Computed values

We ran PET-OMAD-S (machine-learned potential) on neutral Ca on the Al site in tetragonal AlCa₅Mg₄ (P4/mmm, #123) (pure-element reservoirs, 40-atom supercell) and found that its defect formation energy is 0.64 eV.
We ran r2SCAN on the (100) tetragonal CaO₄W surface (I4₁/amd, #141) (11.0 Å thick layer) and found that its E_surf is 0.42 J m-2.
When the (100) monoclinic CsRbS₄Sb₂ surface (C2, #5) (15.8 Å thick layer) is calculated with HSEsol, the E_vac − E_VBM is 4.82 eV.
We ran r²SCAN+D3(BJ) on trigonal HfS₆Zr₂ (P3̄1m, #162) and found that its density is 4.532 g/cm3, its mean nearest-neighbor separation is 2.541 Å and its average distance between Hf and its 6 nearest neighbours is 2.535 Å.
When a neutral Si vacancy (site 1 of 5) in Sn3Si5C2Ge6 (P1) (32-atom cell, from the pure elements) is calculated with PET-OMat-S (machine-learned potential), the defect formation energy is 0.51 eV.
We ran MN15 on wolframite-type O₄ScTa and found that its calculated maximum gap around the Fermi energy is 7.619 eV and its calculated gap between the highest occupied and lowest unoccupied levels is 7.619 eV.
We ran r2SCAN on the (110) tetragonal AgSc₄Zr surface (P4/mmm, #123) (9.0 Å thick layer) and found that its mean nearest-neighbor separation is 2.960 Å, its film thickness t from the outermost nuclear positions is 6.724 Å and its shortest interatomic distance is 2.843 Å.
We ran PBEsol on RbNa2Au3BiSb (R3m) and found that its calculated band gap is 0.00 eV.
When monoclinic Cd₂Mg₃Se₉Zn₄ (Cm, #8) is calculated with r2SCAN, the calculated band gap is 1.88 eV.
We ran r2SCAN on a neutral N vacancy defect (site 2 of 4) in orthorhombic AlInN₂ (Pmn2₁, #31) (pure-element reservoirs, 32-atom supercell) and found that its defect formation energy is 2.45 eV.
We ran LDA on neutral Pd on the Y site in cubic Pd₂ScY (Fm3̄m, #225) (pure-element reservoirs, 32-atom supercell) (remark: doubtful) and found that its defect formation energy is 0.62 eV.
When hexagonal AlCu₃La₂ (P6₃/mmc, #194) is calculated with vdW-DF3-opt1 (remark: doubtful: it includes the strain energy of another functional's geometry), the enthalpy of formation is -0.27 eV per atom.
We ran PBEsol on the (001) surface of ReSeTe (F-43m) (5.1 Å film) and found that its E_surf is 0.65 J m-2.
When GdHg (Pm-3m) is measured, the volume is 25.72 Å³/atom (diffraction). When cubic GdHg (Pm3̄m, #221) is calculated with r2SCAN, the mean atomic volume is 26.0 A^3/atom.
We ran HSE06 on the (10-10) surface of WTi2O6 (P-31m) (17.2 Å film) and found that its electronic density of states near the Fermi level (within about 0.2 eV) is 0.108 states/eV per atom, its spin polarization P close to the Fermi level is 99.78 % and its highest spin magnetic moment among all atomic sites is 0.687 Bohr magnetons.
We ran r2SCAN on a Sc-on-Hf substitution in cubic Al₄HfTa (F4̄3m, #216) (1 of 4 replaced) and found that its spectral reflectance at 589 nm is 55.21 %, its refractive index n (λ = 589 nm) is 4.078, its absorption index k at 589 nm is 3.261, its refractive index n (λ = 193 nm) is 1.421 and its absorption index k at 193 nm is 2.547.
We ran vdW-DF2 on a neutral Zn vacancy defect (site 3 of 3) in tetragonal NbZn₅Zr₄ (P4/mmm, #123) (pure-element reservoirs, 40-atom supercell) (remark: doubtful: it includes the strain energy of another functional's geometry) and found that its defect formation energy is 1.07 eV.
We ran optPBE-vdW on the (001) surface of RhCo2 (P4/nmm) (10.4 Å film) and found that its E_vac − EF is 5.22 eV.
When a neutral Cu vacancy defect in tetragonal Cu₂LuO₄ (I4₁/a, #88) (28-atom simulation cell) is calculated with HSE06, the electronic density of states near the Fermi level (within about 0.4 eV) is 0.001 states/eV per atom, the net spin magnetisation per cell is 1 Bohr magnetons and the highest spin magnetic moment among all atomic sites is 0.695 Bohr magnetons.
When the (100) orthorhombic TaTi₃W₄ surface (Cmm2, #35) (4.7 Å thick layer) is calculated with optB88-vdW (remark: doubtful: it includes the strain energy of another functional's geometry), the E_surf is 2.89 J m-2.
When the (101) surface of BaCaPb (P4/nmm) (4.4 Å film) is calculated with TASK, the calculated Eg (direct) is 1.098 eV.
When the (100) tetragonal LiO₄PZn surface (I4̄, #82) (11.8 Å thick layer) is calculated with LDA (remark: doubtful: it includes the strain energy of another functional's geometry), the E_surf is 0.75 J m-2.
We ran MACE-MPA-0 (machine-learned potential) on orthorhombic GeLi₃ (Immm, #71) and found that its mean atomic volume is 15.1 A^3/atom.
We ran GFN1-xTB (tight binding) on monoclinic S₇SeTaW₃ (Pm, #6) and found that its electronic density of states near the Fermi level (within about 0.4 eV) is 0.396 states/eV per atom.